- C14H18Cl2HgN2 in P-4b2: r²SCAN+rVV10 cell volume per atom 10.2 Å3/atom
- Zr6ON in R32: DFT (r2SCAN) formation energy from the elements -1.28 eV per atom
- MnBaTl2Cl6 in P2_1/c: r²SCAN+U+rVV10 Vzz at the Tl nucleus -3.90 ×10²¹ V/m², η of the EFG at Tl 0.81, Vzz at the Ba nucleus 4.31 ×10²¹ V/m², η of the EFG at Ba 0.80, size of the Ba NMR quadrupolar coupling CQ 24.6 MHz, highest NQR transition frequency for Ba 13.5 MHz
- Cu4LaBa2O8 in Cmmm: DFT (r2SCAN) net magnetization 0.00 μ_B/atom
- PtCa5Ge2 in I4/mcm: DFT (r2SCAN) absorptive part of the interband relative permittivity at 0.5 eV 37, absorptive part of the interband relative permittivity at 0.75 eV 30, absorptive part of the interband relative permittivity at 1 eV 20, absorptive part of the interband relative permittivity at 1.25 eV 14, absorptive part of the interband relative permittivity at 1.5 eV 13, absorptive part of the interband relative permittivity at 2 eV 7.7
- Ba2Ta6O21Se2 in C2/m: hybrid DFT (HSE06) calculated bandgap 4.44 eV
- Re2MgBa3N6 in P-3m1: DFT (r2SCAN) size of the Re NMR quadrupolar coupling CQ 2170 MHz, highest NQR transition frequency for Re 651 MHz, Vzz at the N nucleus 5.52 ×10²¹ V/m², η of the EFG at N 0.40, size of the N NMR quadrupolar coupling CQ 2.73 MHz, highest NQR transition frequency for N 2.32 MHz
- Fe4CuLa3Sr2O15 in R-3m: r²SCAN+U number of electrons in occupied 5d states per La atom 1.1, occupied La 5d band center relative to the Fermi level -3.53 eV, number of electrons in occupied 4f states per La atom 0.2, occupied La 4f band center relative to the Fermi level -2.61 eV, number of electrons in occupied 3d states per Cu atom 9.0, occupied Cu 3d band center relative to the Fermi level -4.71 eV
- K3Pu3SnS8 in R-3m: r²SCAN+rVV10 cell volume per atom 27.7 Å3/atom
- C10H22N4O8 in P1: r²SCAN+rVV10 cell volume per atom 8.0 Å3/atom; vs experimental value: volume 8.71 Å³/atom (293 K, diffraction)
- NiHf2N2 in I4/mmm: DFT (r2SCAN) density of states at the Fermi level 0.33 per eV per atom
- W2LaRbO8 in C2/m: r²SCAN + SOC r2SCAN+SOC band gap 4.04 eV